At the DFT-PBEsol level, Cu2CdGeS2Se2 in Fmm2 (-1.2% biaxial strain in the (001) plane) shows a min. optical phonon freq. at Γ (imag. as negative) of 49.07 cm-1.
According to HISS+SOC, Cd3Sb2S4Te2 in R-3m has a calculated band-gap energy of 1.04 eV.
At the DFT-PBEsol level, NbCo2B2 in Fmmm shows a D(E) averaged from about 0.4 eV below to about 0.4 eV above E_F of 0.637 states/eV per atom.
According to optB88-vdW, BaInSi2Ge in Imm2 (remark: doubtful: it includes the strain energy of another functional's geometry) has a formation energy from the elements of -0.16 eV atom⁻¹.
At the DFT-PBEsol level, YZrF6 in Fm-3m shows a cell volume per atom of 19.4 Å³ per atom.
At the PET-OMAD-S+D3(BJ) (machine-learned potential) level, MoCl6 in P-31m (at 2 GPa) shows a cell volume per atom of 20.7 Å³ per atom.
According to hybrid DFT (HSE06), Fe3N in P6_322 has a calculated band-gap energy of 0.00 eV.
At the PET-OMat-S (machine-learned potential) level, Cd3Se2Te in Pmm2 shows an average κ_L at 300 K of 3.908 W/(m·K) and a directionally averaged lattice thermal conductivity at 300 K without isotope scattering of 3.951 W/(m·K).
At the PET-MAD-S 1.6 (machine-learned potential) level, Sc2RhZn in P4/mmm (remark: without LO-TO splitting) shows a top zone-centre optical mode of 270 cm-1.
According to SCAN+rVV10, 1T-PtS2 (+1.5% biaxial strain in the (10-10) plane) has an E_strain of 3.941 meV per atom and a mean in-plane stress (negative in compression) of 2.016 GPa.
At the TM level, rock-salt CdS in Fm-3m shows a cell volume per atom of 20.0 Å³ per atom. In the lab, CdS (F-43m) shows a volume of 24.81 Å³/atom (diffraction).
At the DFT-PBEsol level, ZrAl2Ge in I4/mmm shows a cell volume per atom of 17.0 Å³ per atom.
At the SevenNet-l3i5 (machine-learned potential) level, Y2O3 in Pbcn (at 15 GPa) shows a cell volume per atom of 13.3 Å³ per atom. In the lab, Y2O3 (Ia-3) at ambient pressure shows a volume of 14.87 Å³/atom (diffraction).
According to DFT (r2SCAN), PbO2 in C2/m (at 12 GPa) (remark: without LO-TO splitting) has a top zone-centre optical mode of 592 cm-1. In experiments on PbO2 (P42/mnm) at ambient pressure, the highest zone-centre phonon is 653 cm⁻¹ (Raman).
At the DFT-PBEsol level, Hf2Ge in I4/mcm (-1% biaxial strain in the (001) plane) shows a D(E) averaged from about 0.2 eV below to about 0.2 eV above E_F of 0.417 states/eV per atom, an E_strain of 3.670 meV per atom and a mean in-plane stress (negative in compression) of -3.154 GPa.
At the DFT (r2SCAN) level, ScNbCo4 in F-43m (+2% biaxial strain in the (110) plane) shows a cell volume per atom of 12.9 Å³ per atom.
At the DFT (r2SCAN) level, Cd7S4TeSe2 in Cm shows a min. optical phonon freq. at Γ (imag. as negative) of 25.90 cm-1.
According to MS0, LaMnBiO6 in P312 (remark: not the ground state) has a m_e* of 0.64 m_e.
At the hybrid DFT (HSE06) level, CaPbScIn in F-43m (remark: without LO-TO splitting) shows a top zone-centre optical mode of 176 cm-1.
According to DFT (r2SCAN), Ti2PtAl3 in Cmmm has a min. optical phonon freq. at Γ (imag. as negative) of 117.4 cm-1.
At the hybrid DFT (HSE06) level, Mo2Co in I4/mcm shows a min. optical phonon freq. at Γ (imag. as negative) of -35.93 cm-1.
According to EAM (force field), Ta3W4Ti in Pmm2 has a VRH shear modulus G of 86.43 GPa, an E_Hill of 227.3 GPa, a Poisson's ratio (Hill) of 0.315, a v_L (polycrystal) of 4.494 km s⁻¹, an aggregate shear-wave velocity V_S of 2.336 km s⁻¹ and an elastic-constant Debye temperature T_D of 300.5 K.
At the hybrid DFT (HSE06) level, VTe2 in P-3m1 shows a D(E) averaged from about 0.2 eV below to about 0.2 eV above E_F of 0.389 states/eV per atom, a spin polarisation in the vicinity of the Fermi level of 35.29 % and a largest local spin magnetic moment μ_spin of 1.943 Bohr magnetons.
According to PET-OMat-S (machine-learned potential), Hf2ZrCuN in P4/mmm has a min. optical phonon freq. at Γ (imag. as negative) of 86.60 cm-1.